2H-molybdenum ditelluride [P63/mmc], [11-20] axis strained uniaxially by +0.5% by PBEsol on HSE06 bands with spin–orbit coupling (remark: doubtful) → electron mobility averaged over all directions at 300 K 142.2 cm² V⁻¹ s⁻¹
RbKPdBr2Cl2 [P2/m] by GGA-PBEsol → shear sound speed (polycrystalline) 1.456 km/s, Debye temperature Θ_D from the average sound velocity 151.6 K
PbZn3SSe3 [Cm] by r2SCAN50+SOC → V/N 24.4 Å³ per atom
ordered Ga0.75Al0.25P0.25As0.75 [Amm2], biaxially strained by +0.75% in the (001) plane by PBEsol+D3(BJ) → softest optical mode frequency at q = 0 (negative if unstable) 56.49 1/cm
SrPH [R3m] by r²SCAN → conduction-band effective mass 0.40 mₑ
ordered Cs0.5Rb1.5KAs [P3m1], 1 GPa by HISS → V/N 39.0 Å³ per atom
Cs2RbZn3H9 [R-3m] by r²SCAN → ΔE_f -0.09 eV per atom
BaSrCuO2Se [I4/mmm] by SevenNet-0 (machine-learned potential) → Voigt–Reuss–Hill shear modulus 30.67 GPa, Hill Young's modulus E_H 78.87 GPa, frequency of the highest optical mode at Γ in the computed cell 437.4 1/cm, mixing energy relative to Ba2CuO2Se and Sr2CuO2Se in the P4/mmm structure 15.71 meV per atom, Poisson's ratio from the Hill-averaged bulk and shear moduli 0.286, longitudinal sound speed in the polycrystalline material 4.273 km/s
HfVSi2O7 [C2] by GGA-PBEsol (remark: doubtful) → directionally averaged hole effective mass (harmonic mean) 7.199 mₑ
trichromium silicide [Fm-3m], [001] axis strained uniaxially by -1.6% by GGA-PBEsol → net magnetic moment μ 0.21 μ_B/atom
ordered Ga0.25Al0.75N [P-4m2], biaxially strained by +1% in the (100) plane by evGW0@PBEsol → calculated direct gap E_g,dir 4.851 eV; vs measured: Ga0.25Al0.75N (alloy, wurtzite, P63mc): band gap = 5.25 eV (film, 300 K, deep-UV photoluminescence)
ordered Mg0.5Zn0.5Se [R-3m], biaxially strained by -1% in the (0001) plane by GGA-PBEsol → a 3.757 Å, cell length c 18.71 Å, density 5.394 g/cm3, mean nearest-neighbour distance 2.653 Å, smallest first-neighbour distance of magnesium 2.710 Å, longest Mg–neighbour distance in the first coordination sphere 2.710 Å
Be2SrAs2 [P-3m1] by r²SCAN → ΔE_f -0.73 eV per atom
ilmenite zinc metastannate, [0001] axis strained uniaxially by +1.2% by GGA-PBEsol → E_strain 0.863 meV per atom, uniaxial stress (tension positive) 2.025 GPa
Rb2HfCl2I4 [C2/m], [100] axis strained uniaxially by -0.5% by GGA-PBEsol → V/N 36.6 Å³ per atom
AuPS2 [Pm] by HSE06+D3 → V/N 23.0 Å³ per atom
HgZnSeTe [I212121], at 8 GPa by PBE0-1/3 → V/N 25.5 Å³ per atom
silver tetracyanoborate [P-43m] by HISS → calculated direct gap E_g,dir 6.825 eV
Rb2TeBr4I2 [C2/m] by GGA-PBEsol → static k value 9.0
orthorhombic tungsten monoboride by GGA-PBEsol → density of states N(E) averaged over approximately E_F ± 0.2 eV 0.400 states/eV per atom, Fermi velocity averaged over the Fermi surface 6.576 10⁵ m/s
ordered ScAl0.25In0.75O3 [P-1] by GGA-PBEsol → calculated energy gap 3.35 eV
ordered AlP0.5As0.5 [R-3m], biaxially strained by +2.4% in the (0001) plane by DFT-LDA → V/N 17.1 Å³ per atom
HfSnSe2Te2 [P-3m1] by HSE12s → calculated energy gap 0.00 eV
NiCu3Ga2 [P-3m1] by GGA-PBEsol → B_0 138 GPa